Experimentally, Be12Nb (I4/mmm) has a formation enthalpy of -125.52 kJ/mol (298.15 K). According to r2SCAN meta-GGA, Be$_{12}$Nb in I4/mmm has a formation energy from the elements of -0.16 eV per atom.
According to r2SCAN meta-GGA, RbFeO2 in P-62c has a calculated min. direct gap of 2.26 eV.
According to r2SCAN meta-GGA, the (101) facet of BaNaBO$_{3}$ in C2/m has a surface energy σ of 0.67 J m⁻².
According to r2SCAN meta-GGA, the (10$\bar{1}$1) facet of ZnOs$_{3}$Zr$_{2}$ in P6$_{3}$/mmc has a work function Φ of 3.70 eV.
At the r2SCAN+rVV10 level, ZnAg$_{2}$ in P$\bar{3}$m1 (non-spin-polarized) shows a density of 9.75 g/cm3, an atomization energy per atom of 2.68 eV per atom and a total DOS at the Fermi energy of 0.273 per eV per atom.
At the r2SCAN+rVV10 level, AuFe$_{2}$As in Cm shows an average volume per atom of 14.6 Å³ per atom.
At the r2SCAN meta-GGA level, Pd$_{6}$Ni$_{4}$H in Cmmm shows a largest site-resolved magnetic moment of 1.06 μ_B, a saturation magnetization of 0.43 T, a magnitude of the spin polarization at the Fermi level of 77 % and an energy by which FM order is favored over the best competing order of 15.4 meV per magnetic atom.
At the r2SCAN+rVV10 level, CoMn$_{3}$Sb$_{5}$ in P3m1 (remark: the magnetic order is undecided) shows a magnetic moment of 1.31 μB/atom.
At the r2SCAN meta-GGA level, Nb$_{3}$K$_{2}$SbO$_{11}$ in P$\bar{1}$ shows a formation energy from the elements of -2.54 eV per atom.
According to r2SCAN+rVV10, zinc blende cadmium oxide has a G-modulus of 13 GPa and an E of 38 GPa.
At the r2SCAN+U level, Ni2HfO5 in P21/c shows a density of 7.29 g/cm3, an energy relative to competing phases of 89 meV/atom and a total DOS at the Fermi energy of 0.23 per eV per atom.
According to r2SCAN meta-GGA, Ba2RuO6 in Cmcm has an average volume per atom of 14.4 Å³ per atom.
According to r2SCAN meta-GGA, Al$_{5}$Mn$_{8}$V$_{11}$ in C2/m has a formation energy from the elements of -0.28 eV per atom.
According to r2SCAN+U+rVV10, NbCoF$_{6}$ in R$\bar{3}$ has a bulk modulus K of 31 GPa.
According to HSE06 hybrid DFT, strontium peroxide (SrO$_{2}$) in I4/mmm has a calculated bandgap energy of 4.68 eV.
Experiment gives CF4 (C2/c) a volume of 13.32 Å³/atom (diffraction). At the optB86b-vdW level, α-carbon tetrafluoride in C2/c shows an average volume per atom of 13.0 Å³ per atom.
At the r2SCAN+U level, RuInNiLaO$_{6}$ in P2$_{1}$/c shows a magnetic moment of 0.00 μB/atom.
According to r2SCAN+U+rVV10, VSn$_{2}$O$_{6}$ in P2$_{1}$/c (remark: the magnetic order is undecided) has a largest site-resolved magnetic moment of 0.81 μ_B, a saturation magnetization of 0.12 T and an energy by which FM order is favored over the best competing order of 0.0 meV per magnetic atom.
According to HSE06 hybrid DFT, AlGaTeSe$_{2}$ in Cc has a calculated min. direct gap of 1.84 eV.
According to r2SCAN+U, Fe$_{2}$NiSiO$_{6}$ in Pnma has a formation energy from the elements of -1.96 eV per atom.
According to r2SCAN meta-GGA, AmCo2 in I41/amd has a formation energy from the elements of 0.15 eV per atom.
According to r2SCAN meta-GGA, Fe2AlIrO6 in Pnnm has a largest site-resolved magnetic moment of 3.50 μ_B, a saturation magnetization of 0.00 T and an energy by which FM order is favored over the best competing order of -344 meV per magnetic atom.
According to r2SCAN meta-GGA, zinc silicon nitride (ZnSiN$_{2}$) in R$\bar{3}$m has a G-modulus of 136 GPa and an E of 346 GPa.
Experiment gives BiVO4 (Pbcn) a volume of 13.51 Å³/atom (diffraction). At the r2SCAN meta-GGA level, tetragonal scheelite bismuth vanadate shows an average volume per atom of 12.7 Å³ per atom.
In experiments on AlPO4 (berlinite, P3121), the density is 2.57 g/cm³. According to r2SCAN+rVV10, aluminum phosphate (AlPO$_{4}$) in C2 has a density of 2.10 g/cm3, an energy relative to competing phases of 37 meV/atom and an atomization energy per atom of 5.97 eV per atom.
At the r2SCAN+rVV10 level, Sn$_{2}$AuSiAs$_{3}$ in Pc shows an average volume per atom of 24.0 Å³ per atom.
At the r2SCAN meta-GGA level, YFeNi2Ge2 in P-3m1 shows a largest site-resolved magnetic moment of 3.04 μ_B, a saturation magnetization of 0.00 T, a magnitude of the spin polarization at the Fermi level of 0.00 % and an energy by which FM order is favored over the best competing order of -37.8 meV per magnetic atom.
According to r2SCAN meta-GGA, full-Heusler Fe2TaAl in Fm-3m has a formation energy from the elements of -0.29 eV per atom.
At the r2SCAN meta-GGA level, Be$_{7}$Zn$_{7}$Se$_{10}$S$_{4}$ in Cc shows a formation energy from the elements of -0.94 eV per atom.
At the r2SCAN meta-GGA level, FeCoGe4 in P4/nbm shows a calculated bandgap energy of 0.00 eV.
At the r2SCAN+U level, NiMgO$_{2}$ in Pnnm shows a largest site-resolved magnetic moment of 1.65 μ_B, a saturation magnetization of 0.00 T and an energy by which FM order is favored over the best competing order of -59.4 meV per magnetic atom.
According to r2SCAN meta-GGA, V$_{2}$Ti$_{4}$Sr$_{4}$BaKN$_{12}$ in P4mm has a density of 4.70 g/cm3, an atomization energy per atom of 5.41 eV per atom and a total DOS at the Fermi energy of 0.077 per eV per atom.